Calculated properties

Formula  Symmetry  System  observed  Functional  Remark  Result
In₂TeSe  No. 31  -  -  r2SCAN+D3(BJ)  -  harmonic average of the effective mass of holes over crystal directions 0.201 mₑ
permingeatite (Cu₃SbSe₄)  -  neutral copper-on-antimony antisite defect, 32-atom host supercell, chemical potentials taken from the elemental phases  -  MACE-MPA-0 (machine-learned potential)  -  ΔE_f 0.55 eV
SnSi₇  No. 8  neutral silicon-site vacancy (site 1 of 7), simulation box of 32 atoms  -  DFT (PBEsol)  -  mean outward relaxation of the nearest neighbours around the defect -0.315 Å; largest atomic shift in the host crystal 0.787 Å
(110) LiBO₂ surface  No. 122  thickness t = 4.5 Å  bulk LiBO2 (P21/c): optical gap 7.56 eV (vacuum-UV transmission cutoff)  PW91  -  calculated direct gap E_g,dir 5.337 eV
Li₂CdSiGe₂  No. 160  -  -  DFT (PBE)  -  lattice parameter along the a axis 4.348 Å; lattice parameter c 21.24 Å; density 4.293 g/cc; mean nearest-neighbour distance 2.573 Å; minimum nearest-neighbour distance 2.437 Å
(11-20) ScInAl₂N₄ surface  No. 156  thickness t = 8.3 Å  -  DFT (PBE)  doubtful: it includes the strain energy of another functional's geometry  surface energy per unit area 1.46 J m⁻²
Hg3Zn2CdS3Se3  P31m  -  -  r2SCAN meta-GGA  -  lattice parameter along the a axis 7.187 Å; lattice parameter c 6.782 Å
B2 AuZn  -  -  -  DFT (PBEsol)  -  mean density of states in a window of roughly ±0.2 eV centred on E_F 0.238 states/eV per atom; average Fermi velocity 14.82 10⁵ m/s
CaPtGa  Pnma  (010) surface, 6.6 Å film  -  r2SCAN+rVV10+SOC  doubtful: it includes the strain energy of another functional's geometry  surface energy per unit area 1.25 J m⁻²
AgAu7  Fm-3m  -  -  r2SCAN meta-GGA  -  lattice parameter along the a axis 8.245 Å
Al₄HfZrC₅  No. 160  neutral carbon-site vacancy (site 5 of 5), simulation box of 33 atoms  -  DFT (PBEsol)  -  mean density of states in a window of roughly ±0.4 eV centred on E_F 0.084 states/eV per atom
(11-20) SnSi₃ surface  No. 160  6.1-Å-thick slab passivated with hydrogen  -  PET-OMat-S (machine-learned potential)  -  surface energy referenced to the bulk and molecular H₂ 0.047 J m⁻²